* WRuCu2 (Cmcm): HSE atomic volume 13.3 Å3/atom
* pirquitasite (Ag2ZnSnS4) (I-4), P = 4 GPa: GGA-PBEsol atomic volume 21.1 Å3/atom
* zircon ScVO4, P = 8 GPa: vdW-DF2 atomic volume 11.9 Å3/atom [measured: ScVO4 (I41/amd) at ambient pressure: volume 11.79 Å³/atom (296 K, diffraction)]
* orthorhombic perovskite CaTiO3: r²SCAN+rVV10 atomic volume 11.1 Å3/atom [measured: volume 11.17 Å³/atom (298 K, diffraction)]
* quartz-type GeO2, -3% equibiaxial strain in (0001): r²SCAN+D3(BJ) atomic volume 12.7 Å3/atom [measured: unstrained GeO2 (P3121): volume 13.54 Å³/atom (298 K, diffraction)]
* TiMnRhGe (F-43m): PET-OMat-S (machine-learned potential) atomic volume 13.4 Å3/atom
* MnTiF6 (Fm-3m): WC atomic volume 15.6 Å3/atom
* Ti2IrSi2 (Immm): PET-OMat-S (machine-learned potential) atomic volume 14.9 Å3/atom
* CaScGa (P4/nmm): r²SCAN atomic volume 26.3 Å3/atom
* L12 Mn3Ge, -1.2% uniaxial deformation along [001]: HSE (remark: doubtful) atomic volume 16.7 Å3/atom
* Ti6SiAs (Pm-3): GGA-PBEsol atomic volume 15.1 Å3/atom
* Sc2ZrIn (P4/mmm): GGA-PBEsol atomic volume 22.3 Å3/atom
* V4Cr2N3 (C2): PET-OMat-S (machine-learned potential) atomic volume 10.2 Å3/atom
* Mg2ZrTi3O10 (Cm): r²SCAN atomic volume 11.9 Å3/atom
* TaVAu6 (Cmmm): GGA-PBEsol atomic volume 16.6 Å3/atom
* AlB2 (P6/mmm): HISS atomic volume 8.3 Å3/atom